DFT results

Q: What does LDA give for Ti3V2CN4 (space group R-3m, #166) (-1.2% [11-20] uniaxial strain)?
A: The cell volume per atom is 8.8 Å3/atom.

Task: estimate the revTPSS result for Tl3TaSe4 (space group I-43m).
Answer: cell volume per atom 30.8 Å3/atom

Task: estimate the PBE result for ordered GeS0.375Se0.25Te0.375 (space group C2/m, #12) (under 1.5 GPa).
Answer: cell volume per atom 22.6 Å3/atom

Task: estimate the Stillinger-Weber (force field) result for ZnTe (space group F-43m).
Answer: cell volume per atom 28.4 Å3/atom
Experimentally, it has a volume of 28.08 Å³/atom (diffraction).

Task: estimate the PBEsol result for ZrGe3O8 (space group Cmmm, #65).
Answer: cell volume per atom 10.3 Å3/atom

Q: What does PBE give for HgZn3S4 (space group P3m1) (-0.75% biaxial strain in the (0001) plane)?
A: The cell volume per atom is 21.5 Å3/atom.

Task: estimate the r2SCAN result for chalcopyrite zinc germanium diarsenide (-1.5% biaxial strain parallel to (110)).
Answer: cell volume per atom 22.0 Å3/atom
As measured, unstrained ZnGeAs2 (I-42d) has a volume of 22.40 Å³/atom (diffraction).

Task: estimate the PBEsol result for Sr2Co2O5 (space group P4/mmm, #123) (antiferromagnetic order between adjacent (100) planes).
Answer: cell volume per atom 12.0 Å3/atom
Experimentally, Sr2Co2O5 (Ima2) has a volume of 13.36 Å³/atom (diffraction).

Q: What does PBEsol give for HFeO2 (space group Cmcm, #63) (starting from the Cmcm structure)?
A: The cell volume per atom is 8.2 Å3/atom.
As measured, it has a volume of 9.26 Å³/atom (diffraction).

Task: estimate the PBE result for MgZn5O6 (space group P3m1, #156) (+2% biaxial strain parallel to (0001)).
Answer: cell volume per atom 12.6 Å3/atom

Q: What does SevenNet-l3i5 (machine-learned potential) give for CaTaO3 (space group Pm-3m, #221) (-1.5% [110] uniaxial strain)?
A: The cell volume per atom is 13.0 Å3/atom.

Task: estimate the MEAM (force field) result for PdNi (space group P-6m2) (+1.5% biaxial strain in the (10-10) plane).
Answer: cell volume per atom 13.4 Å3/atom

Task: estimate the PBE result for VTiTaC3 (space group I4mm, #107) (+1.6% biaxial strain parallel to (001)).
Answer: cell volume per atom 10.4 Å3/atom

Q: What does PET-MAD-S 1.6 (machine-learned potential) give for TiTaW6 (space group Pmmm, #47) (-0.8% biaxial strain parallel to (001))?
A: The cell volume per atom is 16.1 Å3/atom.

Q: What does PBE give for cubic calcium hafnium oxide (remark: doubtful)?
A: The cell volume per atom is 13.8 Å3/atom.

Q: What does LDA give for wurtzite magnesium telluride (+1.2% biaxial strain parallel to (0001))?
A: The cell volume per atom is 33.6 Å3/atom.
When unstrained MgTe (P63mc) is measured, the volume is 32.42 Å³/atom (diffraction).